First-principles data

compound  symmetry  case  method  remark  result  experimental value
Ti3NbPd8  Immm  -  r2SCAN+SOC  doubtful: it includes the strain energy of another functional's geometry  formation energy -0.60 eV per atom  -
CsRbGeBr4  I4mm  +1% biaxial strain parallel to (110)  r2SCAN+D3(BJ)-ATM  without LO-TO splitting  highest zone-center phonon frequency 131 cm⁻¹  -
CaNiZn4  P-6m2  with the lattice vectors of CaNiCu4  hybrid DFT (HSE06)  -  density of states within about 0.2 eV of the Fermi level 0.351 states/eV per atom  -
Hf2GeN4  P-3m1  -  DFT (r2SCAN)  -  mean electron effective mass 0.30 electron masses  -
Mo2WSe6  Cm  at 0.5 GPa  HSE06+D3  -  lowest optical phonon at the zone centre (negative if imaginary) 119.2 cm⁻¹  -
pyrite-type SiN2  -  ε_[111] = +1%, uniaxial  DFT-PBEsol  -  static dielectric constant 11.2  -
LaAlSi2  P-3m1  -  SG4  -  formation energy -0.58 eV per atom  -
Ag3BiS4  I-42m  -  PET-OMAD-S (machine-learned potential)  -  lowest optical phonon at the zone centre (negative if imaginary) 35.80 cm⁻¹  -
2H-niobium disulfide  -  +4.5% shear, axes [1-100] and [0001]  r2SCAN+D3(BJ)  -  lowest optical phonon at the zone centre (negative if imaginary) 28.29 cm⁻¹  -
BeCdSe2  I-42d  -  PET-OMAD-S (machine-learned potential)  -  volume 21.7 Å³ per atom  -
PtAuIn  Imma  -  OFR2  -  density of states within about 0.2 eV of the Fermi level 0.197 states/eV per atom  -
Na2LiSb  F-43m  -  optB88-vdW  -  hole mass (harmonic mean over directions) 0.240 m_e; shear modulus (Hill average) 13.56 GPa; Young's modulus (Hill average) 34.65 GPa; elastic constant C11 35.83 GPa; elastic constant C12 21.06 GPa  -
AlB2-type manganese diboride  -  ε_[1-100] = +0.75%, uniaxial  DFT (r2SCAN)  -  lattice constant a 3.021 Å; lattice constant c 3.017 Å; density 5.355 g/cm³; mean distance to the nearest neighbour 1.925 Å; shortest distance from B to its first shell of neighbours 1.738 Å; longest distance from B to its first shell of neighbours 1.746 Å  unstrained MnB2 (P6/mmm): a = 3.006, c = 3.037 Å (powder X-ray diffraction); unstrained MnB2 (hexagonal, P6/mmm): density = 5.34 g/cm³ (theoretical density)
Co4Ge  I4/m  -  hybrid DFT (HSE06)  -  calculated band gap 0.00 eV  -
CdZn6Te7  R3m  -  DFT-PBEsol  -  mean electron effective mass 0.08 electron masses  -
Nowotny–Juza lithium zinc arsenide  -  -  DFT (r2SCAN)  -  mean lattice thermal conductivity at 300 K 6.663 W/(m K); mean lattice thermal conductivity at 300 K with a single isotope of each element 6.907 W/(m K)  -
Sr2H3Br  P-3m1  -  DFT-PBEsol  without LO-TO splitting  highest zone-center phonon frequency 998 cm⁻¹  -
NaBaAgSnSe4  I-4  -  TM  -  mean electron effective mass 0.23 electron masses  -
ordered In0.5Al0.5P0.75Sb0.25  R3m  (11-20) plane strained biaxially by +2%, remaining dimensions unchanged  GW (G0W0 from r2SCAN)  -  calculated band gap 1.00 eV  -
SrRu2As2  I4/mmm  -  DFT-PBEsol  -  elastic constant C33 63.55 GPa; elastic constant C44 42.40 GPa; Poisson's ratio (Hill average) 0.253; longitudinal speed of sound in a polycrystal 4.351 km/s; transverse speed of sound in a polycrystal 2.501 km/s; elastic Debye temperature 309.4 K  Debye temperature = 271 K (ThCr2Si2-type tetragonal, ceramic, calorimetric, low-temperature heat capacity)
SrRhGe3  I4mm  under 5 GPa pressure  DFT (r2SCAN)  -  volume 19.1 Å³ per atom  -
LaGaIn2O6  R-3  -  r2SCAN+rVV10  doubtful: it includes the strain energy of another functional's geometry  formation energy -2.37 eV per atom  -
Y3InO  Pm-3m  -  PET-OMAD-S (machine-learned potential)  -  volume 21.1 Å³ per atom  -
Ba2HfS4  I4/mmm  -2.25% biaxial strain parallel to (001)  SevenNet-0+D3(BJ) (machine-learned potential)  -  volume 26.4 Å³ per atom  -